First-principles data

With HSE06, we obtain for a nanosheet of GeBi2Te4 [R3m] (1 layer) (remark: doubtful: the step to a band edge, which was taken from another method's bands, may not hold here) a calculated lowest direct bandgap of 0.884 eV. In experiments on bulk GeBi2Te4 (R-3m), the band gap is 0.18 eV. With PBEsol, we obtain for the point defect Tl_Cs in CsTaTe3 [P63/mmc] (1 in 6) (remark: doubtful: the cells may differ in a second way, such as a distortion that only some of them made, so their differences needn't come from the stated change) a density of states within about 0.4 eV of the Fermi energy of 0.405 states/eV per atom. Calculations on the point defect V_S^0 (site 2 of 3) in Cd5S3Se2 [R3m] (30-atom cell) with PBE yield a calculated largest Eg near the Fermi energy of 0.875 eV and a calculated energy gap between occupied and unoccupied states of 0.875 eV. With r²SCAN, we obtain for the (010) face of BGaAlP3 [Imm2] (7.2 Å film) (remark: doubtful: it includes the strain energy of another functional's geometry) a surface energy of 0.95 J m⁻². With PET-OMat-S (machine-learned potential), we obtain for WMoN2 [P3m1] a Hill shear modulus of 205.6 GPa, an isotropic Young's modulus in the Voigt–Reuss–Hill (VRH) scheme of 520.2 GPa, a C11 of 620.0 GPa, a C12 of 253.0 GPa, a C13 of 210.3 GPa and a C33 of 737.8 GPa. Calculations on the (001) face of K3Cl2Br [Immm] (13.8 Å film) with PBE+D3 (remark: doubtful: it includes the strain energy of another functional's geometry) yield a surface energy of 0.38 J m⁻². With PBEsol+D3(BJ), we obtain for the (010) face of Cd2ZnS2Se [Imm2] (12.1 Å film) a conduction band minimum below the vacuum level of 4.31 eV. With PBEsol, we obtain for the (001) face of Ni3Al4 [C2/m] (13.5 Å film) a density of states within about 0.2 eV of the Fermi energy of 0.535 states/eV per atom. With r²SCAN+rVV10, we obtain for the point defect Nb_Ti in Hf2TiC3 [P-3m1] (1 in 4) (remark: doubtful: it includes the strain energy of another functional's geometry) a substitution energy of 0.28 eV. Calculations on HfTiO4 [I41md] with RPBE (remark: doubtful: it includes the strain energy of another functional's geometry) yield a heat of formation of -3.05 eV per atom. Measurements on HfTiO4 (orthorhombic alpha-PbO2 type, disordered, Pbcn) find a formation enthalpy of -2034 kJ/mol (powder, 298 K, oxide-melt solution calorimetry with tabulated oxide enthalpies). With MACE-MPA-0 (machine-learned potential), we obtain for CuBiO3 [R-3c] a C44 of 43.49 GPa, a highest Γ-point phonon frequency of the simulation cell of 479.4 cm-1, a Voigt-Reuss-Hill Poisson ratio ν_VRH of 0.313, a longitudinal wave velocity of the polycrystalline aggregate of 4.072 km/s, a transverse sound velocity vt of the polycrystalline aggregate of 2.126 km/s and a Debye temperature from elastic constants of 291.6 K. Calculations on the (010) face of AlIn5As6 [Cm] (12.7 Å film) with PET-OMAD-S (machine-learned potential) yield a surface energy of 0.52 J m⁻². With LDA, we obtain for a nanosheet of Al3BN4 (remark: doubtful: the cell and its end members may not have kept one structure) a mixing enthalpy ΔH_mix with respect to BN and AlN in the same 2D structure of 195.1 meV atom⁻¹. Calculations on the point defect V_Ga^0 in theta-CuGa2 (24-atom cell) with PBEsol yield a density of states within about 0.4 eV of the Fermi energy of 0.310 states/eV per atom. With LDA, we obtain for a film, in (100) orientation, of VO2 (about 11 Å thick, with S for the outermost O) (remark: doubtful) a largest local spin magnetic moment μ_spin of 0.688 μ_B. Calculations on the point defect Sn_In in InAlS3 [R32] (1 in 6) with PBE yield a calculated largest Eg near the Fermi energy of 0.816 eV and a calculated energy gap between occupied and unoccupied states of 0.000 eV.